First-principles data

formula & symmetry & system & method & volume [Å^3/atom] & experiment \\
\hline
tetragonal B2PAs & I-42d, tetragonal & +1.6% equibiaxial strain in (100) & PET-OMAD-S (machine-learned potential) & 12.8 & - \\
tetragonal BeZnSn2N4 & I-4, tetragonal & - & optPBE-vdW & 12.6 & - \\
TiSiO4 & F-43m & - & GGA-PBEsol & 20.6 & - \\
trigonal Sc2HfIr2 & P-3m1, trigonal & +0.75% [11-20] uniaxial strain & vdW-DF3-opt2 & 19.5 & - \\
tetragonal CaLaRu2Sn2 & P4mm, tetragonal & +3% equibiaxial strain in (001) & GGA-PBEsol & 24.7 & - \\
cubic CoGaGe & F-43m, cubic & - & r²SCAN & 14.5 & - \\
tetragonal Ba2NbS2Se2 & I4/mmm, tetragonal & - & r²SCAN & 27.5 & - \\
chalcopyrite AgAlSe2 & - & -2% [100] uniaxial strain & GGA-PBEsol & 24.0 & unstrained AgAlSe2 (I-42d): volume 23.83 Å³/atom (diffraction) \\
monoclinic YNbO4 & P2/c, monoclinic & external pressure of 7.5 GPa & r²SCAN & 11.7 & YNbO4 (C2/c) at ambient pressure: volume 12.22 Å³/atom (diffraction) \\
orthorhombic Ta2V3 & Fmmm, orthorhombic & external pressure of 8 GPa & rev-vdW-DF2 & 14.7 & - \\
orthorhombic Na3Sr3Zn3Bi2As & Imm2, orthorhombic & - & r2SCANh+SOC & 28.1 & - \\
cubic ZnNi2Sb & Fm-3m, cubic & - & HSE & 13.6 & - \\